Calculated properties

DSH predicts that KBiTi₂O₆ [R3] has a computed smallest direct gap of 5.025 eV and a median energy of the optical transitions of 8.408 eV. Experiment gives K0.5Bi0.5TiO3 (alloy, P4mm) an optical gap of 3.01 eV (ceramic, direct, (αhν)^2 plot, UV-visible Tauc plot).
DFT-PBEsol gives LaFeO₃ (lanthanum orthoferrite) [Imma] a density of 6.828 g/cm³, a mean distance to the nearest neighbour of 2.060 Å, a lattice constant a of 5.473 Å, a lattice constant b of 7.771 Å, a lattice constant c of 5.552 Å and a mean distance from the Fe site to its 6 nearest neighbours of 1.988 Å. In experiments on LaFeO3 (orthorhombic, Pnma), the density is 6.63 g/cm³.
DFT-PBEsol predicts that LiAgAl₂Se₄ [I-4] has a computed band gap of 2.01 eV.
TASK predicts that LaCoNb2O7Br [P4/mmm] (-0.75% biaxial strain in the (001) plane) has a net magnetic moment of 0.25 μB/atom.
DFT-PBEsol predicts that titanium aluminium carbide 312 MAX phase (-3% biaxial strain in the (11-20) plane) has a density of states within about 0.4 eV of the Fermi level of 0.315 states/eV per atom, an energy relative to the unstrained cell of 28.16 meV/atom and a mean in-plane stress, positive in tension of -12.65 GPa.
LAK predicts that Pb₄ZnS₅ [I4] (on the lattice of Pb4CdS5) has a computed smallest direct gap of 2.023 eV.
DFT-HSE06 gives Pd₂Sn [Cmc2₁] a computed band gap of 0.00 eV. In experiments on Pd2Sn (C37, Pnma), the band gap is 0 eV (a metal, no gap).
DFT-PBEsol predicts that Ti₂PSb [P6₃/mmc] (+1% uniaxial strain along [11-20]) has a volume of 17.5 Å³/atom.
DFT-HSE06 gives CaTeSe₂ [P4mm] a volume of 27.4 Å³/atom.
DFT-PBEsol gives ReFeRhGe [F-43m] a formation energy of 0.23 eV/atom.
TASK gives MoW3S7Te [P3m1] a computed smallest direct gap of 0.849 eV.
BEEF-vdW gives Ca2Cu2BiSb [P-4m2] a formation energy of -0.53 eV/atom.
DFT-r2SCAN gives Hf₄ZrTiN₄O₆ [Cm] (at 4 GPa) a longest distance from N to its first shell of neighbours of 2.200 Å and a change in volume of -1.987 %.
rVV10 predicts that AgNSiO [Cmcm] has a volume of 17.6 Å³/atom.
r²SCAN+rVV10 gives V₃MoC₄ [P4/mmm] (remark: doubtful: it includes the strain energy of another functional's geometry) a formation energy of -0.41 eV/atom.
DFT-HSE06 predicts that La₂Ti₂O₅Se₂ [I4/mmm] (on the lattice of La2Hf2O5Se2) has an onset of strong absorption (10 per μm) of 3.132 eV, a reflectance at 589 nm of 21.89 %, a refractive index at 589 nm of 2.755, an extinction coefficient at 589 nm of 0.096, a refractive index at 193 nm of 2.067 and an extinction coefficient at 193 nm of 1.099.
MACE-MPA-0 (machine-learned potential) gives W₄Cr₉ [R-3m] (-1.6% biaxial strain in the (0001) plane) an energy relative to the unstrained cell of 7.956 meV/atom and a mean in-plane stress, positive in tension of -6.281 GPa.
DFT (LDA) gives ZrCo₃Ge₂Si₂ [Pm] a density of states within about 0.2 eV of the Fermi level of 0.682 states/eV per atom.
MACE-MPA-0 (machine-learned potential) gives Th₄N₂As₂SO [C222] (remark: without LO-TO splitting) a highest zone-center phonon frequency of 503 cm-1.
DFT-HSE06 predicts that Ni2Cu2In5Bi [P3m1] (on the lattice of Ni2Ag2In5Bi) has a computed band gap of 0.00 eV.
TM predicts that V3W6Mo2 [C2/m] has a density of states within about 0.4 eV of the Fermi level of 0.516 states/eV per atom.
rVV10 predicts that Rb₂LaSbTe₃S [Pm] has a formation energy of -1.11 eV/atom.
r²SCAN+D3(BJ)+SOC gives NbMoAuAl5 [Pmm2] a density of states within about 0.2 eV of the Fermi level of 0.315 states/eV per atom.
DFT-PBEsol gives LaLuPBi [R3m] a formation energy of -1.20 eV/atom.
rSCAN gives Hf₄PbC₂As [P-6m2] a density of states within about 0.2 eV of the Fermi level of 0.257 states/eV per atom.
DFT-r2SCAN gives Sc₆ZrSnO₂ [Cm] a density of states within about 0.2 eV of the Fermi level of 0.917 states/eV per atom, a shear modulus (Hill average) of 40.59 GPa, a Young's modulus (Hill average) of 105.7 GPa, a Poisson's ratio (Hill average) of 0.302, a longitudinal speed of sound in a polycrystal of 5.606 km/s and a transverse speed of sound in a polycrystal of 2.985 km/s.
DFT-HSE06 predicts that FeCoPd₄Cu₁₀ [C2/m] has a net magnetic moment of 0.34 μB/atom.
r²SCAN+rVV10 gives FeTeMoO₆ [P2₁2₁2] (remark: not the ground state) a computed band gap of 0.33 eV.
rev-vdW-DF2 gives GePt2S4Se2 [P3m1] a formation energy of -0.36 eV/atom.
DFT-PBEsol predicts that tetragonal strontium molybdenum trioxide has a formation energy of -2.54 eV/atom. When SrMoO3 (Pm-3m) is measured, the formation enthalpy is -306 kcal/mol (298 K).
MACE-MPA-0 (machine-learned potential) gives Mn₅Pt₂PdNi₂ [P4/mmm] an elastic constant C44 of 108.5 GPa, a Poisson's ratio (Hill average) of 0.359, a longitudinal speed of sound in a polycrystal of 4.793 km/s, a transverse speed of sound in a polycrystal of 2.248 km/s and an elastic Debye temperature of 311.9 K.
rVV10 predicts that Hg2GeTe4 [I-42m] has a computed band gap of 0.35 eV. As measured, Hg2GeTe4 (I-4) has a band gap of 0.4 eV (polycrystal, Goldsmid-Sharp estimate from the measured Seebeck maximum).